DFT results

[DFT (r2SCAN)] HfTa3Nb4 intermetallic (#65): mean density of states in a window of roughly ±0.2 eV centred on E_F = 1.492 states/eV per atom
[DD-r²SCANH] indium sulfide InS (#58), under +1.5% shear between [010] and [001]: theoretical direct band gap = 2.717 eV [observed: unstrained InS (Pnnm): smallest direct gap = 2.45 eV (single crystal, 290 K, electroreflectance)]
[hybrid DFT (HSE06)] ordered In0.2Al0.8P0.8Sb0.2 (#160): theoretical direct band gap = 1.441 eV, reciprocal of the direction-averaged inverse hole effective mass = 0.282 mₑ
[DFT (r2SCAN)] barium silver chromium telluride BaAgCrTe3 (#11), AFM stacking of FM (010) layers: magnetic moment = 0.00 μ_B/atom
[DFT (PBEsol)] Sr5CaO6 (C2/m), -2% biaxial strain in the (010) plane: theoretical direct band gap = 3.185 eV
[HSE06+D3(BJ)] C6H2F2N2O (#19): electron band mass = 3.79 mₑ
[DFT (PBEsol)] ordered Mg0.2Cd0.8S0.8Te0.2 (#160), +2.4% axial strain in the [0001] direction: total energy per atom referenced to zero strain = 2.813 meV per atom, uniaxial stress σ (positive in tension) = 1.490 GPa
[DFT (r2SCAN)] AgCuBr6 (P312): mass density = 5.286 g/cm³, mean nearest-neighbour (NN) spacing = 2.523 Å, a = 6.246 Å, cell parameter along the c axis = 6.051 Å, average nearest-neighbor distance at the 2-coordinate Br site = 2.590 Å